First-principles data

| Compound | Symmetry | Case | Method | Remark | Result | expt. |
|---|---|---|---|---|---|---|
| CuIn3Sb2Te2 | P-4m2 | - | PET-OMAD-S (machine-learned potential) | - | lowest optical phonon at the zone centre (negative if imaginary) 37.79 cm⁻¹ | - |
| Li5HCl4 | I4/mmm | - | AM05 | - | theoretical smallest direct gap 4.672 eV | - |
| Mo2Ir3Co3 | P-6m2 | - | PET-OMat-S (machine-learned potential) | without LO-TO splitting | top optical phonon 241 cm-1 | - |
| CO2 phase III | - | P = 2 GPa | DFT-LDA | - | volume 11.2 Å³/atom | CO2 (Pa-3) at ambient pressure: volume = 14.82 Å³/atom (150 K, diffraction) |
| Mg4SSeTe2 | C2/m | - | DFT (PBEsol) | - | theoretical band gap 0.39 eV | - |
| Au2As2SeS | Pc | - | r2SCAN+D3(BJ) | - | lattice constant a 5.712 Å; lattice constant b 5.888 Å; lattice constant c 8.052 Å; density 8.032 g/cm³; mean distance to the nearest neighbour 2.375 Å; β of the conventional cell 91.15 ° | - |
| Na2ThP2 | P-3m1 | - | r2SCAN+SOC | doubtful | hole mass (harmonic mean over directions) 0.630 m_e | - |
| Ba2CuOsO6 | I4/m | -1.5% biaxial strain in the (001) plane | DFT (PBEsol) | - | strain normal to the (001) plane 3.150 % | - |
| SrCoIn | Pnma | same cell size and shape as SrIrIn | SevenNet-l3i5 (machine-learned potential) | - | bulk modulus 39 GPa | - |
| ordered Sn0.5Si2.5N4 | F-43m | - | r2SCAN meta-GGA | - | bulk modulus 287 GPa | - |
| SrGe3Te4 | Pm | same cell size and shape as BaGe3Te4 | GW (G0W0 from r2SCAN) | - | theoretical smallest direct gap 1.013 eV; median energy of the optical transitions 3.244 eV | - |
| SrMoO4 | I41/a | at 16 GPa | r2SCAN meta-GGA | doubtful | mean electron mass 3.18 m_e | - |